DFT results

Formula  Space group  Case  measured  Theory  Remark  Result
Hf-Zr-Al compound Hf2ZrAl  Pmm2  point defect Ta_Hf (next to 4 Al, 6 Hf and 2 Zr), 1 in every 16 substituted  -  DFT-LDA  -  substitution energy E_sub 0.37 eV
aluminum indium oxide AlInO3  P63/mmc  (10-10) surface plane, 5.7 Å thin film  -  r2SCAN meta-GGA  -  mean nearest-neighbour (NN) spacing 1.889 Å; slab thickness between the outermost nuclei 4.638 Å; shortest interatomic distance d_min 1.743 Å
NaLiH4N2  Fdd2  -  -  DFT (PBEsol)  -  computed energy band gap 2.17 eV
Ga6Te3Se2S  -  freestanding sheet  -  DFT (PBE)  -  computed energy band gap 1.51 eV
m-zirconium dioxide  -  (010) surface plane, 5.2 Å thin film  -  HSE06@PBE  -  ionization energy 5.09 eV
alpha-titanium trichloride  -  freestanding sheet, 2L  -  DFT-LDA  -  density of states N(E) averaged over approximately E_F ± 0.2 eV 0.684 states/eV per atom; spin polarization near the Fermi level 96.22 %; largest local magnetic moment (spin contribution) 0.845 Bohr magnetons
Sc2InN3  P-3m1  -  -  DFT (PBE)  doubtful: it includes the strain energy of another functional's geometry  ΔH_f -1.18 eV atom⁻¹
L11 CuNi  -  (11-20) surface plane, 6.2 Å thin film  -  RPBE  -  density of states N(E) averaged over approximately E_F ± 0.2 eV 1.025 states/eV per atom
SiS2-type beryllium bromide  -  -  -  PBE+D3(BJ)  -  static k value 4.1
columbite titanium dioxide  -  (100) surface plane, 9.2 Å thin film  TiO2 (rutile, P42/mnm): mean surface energy 2.2 J/m² (calorimetry)  DFT-LDA  -  surface energy σ 1.68 J/m^2
Ni-Zn-Sn compound NiZnSn8  C222  -  -  DFT (PBE)  -  density of states N(E) averaged over approximately E_F ± 0.2 eV 0.499 states/eV per atom; Hill shear modulus 15.30 GPa; E_VRH 41.60 GPa
cadmium mercury zinc sulfide CdHgZn2S4  P3m1  (11-20) surface plane, 4.0 Å thin film  -  HSE06@PBE  -  computed direct gap E_g,dir 3.155 eV
Ga2AlP2Sb  P3m1  (11-20) surface, 8.0 Å film  -  PET-OMat-S (machine-learned potential)  -  surface energy σ 0.53 J/m^2
Si2GeSn  R3m  (11-20) surface, 4.1 Å film, hydrogen-capped  -  DFT (PBE)  -  ionization energy 5.04 eV
1T-hafnium disulfide  -  freestanding sheet, 4L  -  PBE+rVV10L  -  electron affinity 5.19 eV
diamond cubic silicon  Fd-3m  (111) surface plane, 6.3 Å slab, dangling bonds saturated with H  -  DFT (PBEsol)  -  ionization energy 4.89 eV
barium tin sulfide BaSnS2  P21/c  -  volume 28.57 Å³/atom (diffraction)  DFT-LDA  -  volume 27.2 Å^3/atom
CaF2-type In2Au  -  (111) surface plane, 7.7 Å thin film  -  PET-MAD-S 1.6 (machine-learned potential)  -  surface energy σ 0.63 J/m^2
rutile iridium oxide  -  (100) surface plane, 13.5 Å thin film  -  DFT (PBEsol)  -  mean nearest-neighbour (NN) spacing 1.952 Å; slab thickness between the outermost nuclei 13.12 Å; shortest interatomic distance d_min 1.942 Å
Ga2Al3AsSb4  Cm  -  -  DFT (PBEsol)  -  ΔH_f -0.15 eV atom⁻¹
Co5NiCu2  P2/m  -  -  DFT-LDA  -  net spin moment 1.01 Bohr magnetons per atom
Ru-Ir compound RuIr  P4/mmm  -  -  DFT (PBE)  -  density of states N(E) averaged over approximately E_F ± 0.4 eV 0.907 states/eV per atom
Pd-Ni compound PdNi2  C2/c  (001) surface plane, 6.3 Å thin film  -  vdW-DF  -  net spin moment 0.60 Bohr magnetons per atom
titanium iridium oxide TiIrO4  Cmmm  -  -  revTPSS  doubtful: it includes the strain energy of another functional's geometry  ΔH_f -1.79 eV atom⁻¹